Experiment gives LiGaSe2 (Pna21) a band gap of 3.66 eV (at 80 K, from the optical absorption edge, on a single crystal). Calculations on tetragonal lithium gallium diselenide (P-4m2) with LDA yield a theoretical smallest direct gap of 1.138 eV.

In experiments on unstrained AgInO2 (3-layer polytype, R-3m), the smallest direct gap is 3.0 eV (powder, diffuse reflectance). With rSCAN, we obtain for delafossite AgInO2 (R-3m) (-2% uniaxial strain along [11-20]) a theoretical smallest direct gap of 1.472 eV.

Calculations on monoclinic LaSeO3H (P21/m) with HSE06 yield a theoretical smallest direct gap of 4.262 eV.

With HSE06, we obtain for rhombohedral magnesium monosulfide (R3m) a theoretical smallest direct gap of 4.544 eV.

Calculations on LiTlCl2 (Cmcm) (-3% biaxial strain in the (010) plane) with sX-LDA yield a theoretical smallest direct gap of 4.047 eV.

With TASK, we obtain for tetragonal ordered Hg0.5Zn0.5Te (P-4m2) (under biaxial strain of +1.5% in the (001) plane) a theoretical smallest direct gap of 0.893 eV.

With HSE06, we obtain for orthorhombic GaLaOSe2 (Aem2) a theoretical smallest direct gap of 2.081 eV and a hole mass (harmonic mean over directions) of 0.530 m_e.

Calculations on Al5NP4 (R3m) with AM05 yield a theoretical smallest direct gap of 0.633 eV.

Calculations on hexagonal GaBa3N3 (P63/m) with HSE06 yield a theoretical smallest direct gap of 1.303 eV.

With HSE06, we obtain for monoclinic ordered FrCs1.5Rb0.5H3 (Cm) a theoretical smallest direct gap of 3.130 eV.

With HSE06, we obtain for trigonal ScLaCN2O2 (P3m1) (same cell size and shape as LaYCN2O2) a theoretical smallest direct gap of 4.435 eV.

With B3LYP, we obtain for GaAl2P3 (Imm2) (+2% uniaxial strain along [100], other dimensions held) a theoretical smallest direct gap of 3.320 eV.

Calculations on monoclinic Cd2MgSTe2 (Cm) with B3LYP yield a theoretical smallest direct gap of 2.201 eV.

Calculations on rhombohedral TeSeO6 (R-3) with evGW0@r2SCAN yield a theoretical smallest direct gap of 3.057 eV.

With MS2, we obtain for half-Heusler TiIrAs (F-43m) a theoretical smallest direct gap of 0.887 eV.

Calculations on cubic BiIrTi (F-43m) with PBEsol yield a theoretical smallest direct gap of 0.735 eV.

With DD-PBE0, we obtain for tetragonal SrCsH2F (P4/mmm) a theoretical smallest direct gap of 5.312 eV.

Measurements on Cu2CdSnS4 (I-42m) find a band gap of 1.39 eV (tetragonal). With HSE06, we obtain for stannite Cu2CdSnS4 (I-42m) a theoretical smallest direct gap of 1.074 eV.

Calculations on ZrRu2Sn (Fm-3m) (+0.5% biaxial strain in the (001) plane) with HISS (remark: doubtful) yield a theoretical smallest direct gap of 0.844 eV.

With HSE06+D3, we obtain for rhombohedral LaFClI (R3m) (under biaxial strain of -0.75% in the (0001) plane) a theoretical smallest direct gap of 4.160 eV, an energy relative to the unstrained cell of 1.383 meV/atom and a mean in-plane stress, positive in tension of -0.956 GPa.

Calculations on orthorhombic Al2InNP2 (Imm2) (under biaxial strain of +3% in the (001) plane) with EV93 yield a theoretical smallest direct gap of 1.358 eV.

Calculations on orthorhombic LuO2 (Immm) with SOGGA11-X yield a theoretical smallest direct gap of 7.409 eV.

Calculations on monoclinic RhNaRb2I4Br2 (C2/m) (at 4 gigapascals) with AM05 yield a theoretical smallest direct gap of 1.080 eV.

Calculations on TaTe2H (R3m) with HSE06+D3(BJ) yield a theoretical smallest direct gap of 2.304 eV.